First-principles data

r²SCAN-L gives Sc₆FeAg₂ in Amm2, #38 a cell volume per atom of 20.9 Å^3/atom.

r2SCAN gives Co5PdNi2 in R3m (at 10 GPa) a net spin moment of 1.35 μB/atom.

optB88-vdW predicts that HfZr3Sb2As2 in P3m1 (remark: doubtful: it includes the strain energy of another functional's geometry) has an E_form of -0.93 eV per atom.

r2SCAN predicts that UAs2O6 in P-3m1 has a density ρ of 7.526 g/cm3, a nearest-neighbor distance averaged over all atoms of 2.000 angstrom, a unit-cell edge length a of 3.800 angstrom, a unit-cell parameter c of 8.539 angstrom and an avg. NN distance at the As site (7 neighbors) of 2.271 angstrom.

SevenNet-l3i5 (machine-learned potential) gives La₅KS₈ in I4̄, #82 an arithmetic mean of the Voigt and Reuss shear moduli of 29.12 GPa, a polycrystalline Young's modulus (Hill) of 75.89 GPa, an elastic constant C11 of 111.0 GPa, an elastic constant C12 of 36.09 GPa, an elastic constant C13 of 40.28 GPa and an elastic constant C33 of 123.8 GPa.

r²SCAN+D3(BJ)-ATM+SOC predicts that BaCa₂Sn in Cmcm, #63 (+0.8% biaxial strain in the (001) plane) has a DOS within ~0.2 eV of EF of 0.312 states/eV per atom, an energy difference ΔE with respect to the unstrained lattice of 0.842 meV atom⁻¹ and a mean in-plane stress σ∥ (positive = tensile) of 0.267 GPa.

PET-MAD-S 1.6 (machine-learned potential) gives InGaAl₃P₅ in R3m, #160 (+2.4% biaxial strain in the (0001) plane) an energy difference ΔE with respect to the unstrained lattice of 12.58 meV atom⁻¹ and a mean in-plane stress σ∥ (positive = tensile) of 3.778 GPa.

r2SCAN predicts that K2CdZnF6 in Fm-3m has a calculated band gap of 3.99 eV.

r2SCAN gives EuGe2-type BaSi₂ (-2% uniaxial strain along [1-100]) a cell volume per atom of 25.3 Å^3/atom. Experimentally, unstrained BaSi2 (P-3m1) has a volume of 25.20 Å³/atom (diffraction).

PBEsol predicts that In₂S₂Se in I4₁md, #109 has an E_form of -0.51 eV per atom.

HSE12 predicts that Ta₃NbW₂Ag₂ in Pmm2, #25 (at 3 GPa) has a calculated band gap of 0.00 eV.

MACE-MPA-0 (machine-learned potential) predicts that TiNb2AlC2 in P63/mmc has an E_form of -0.68 eV per atom.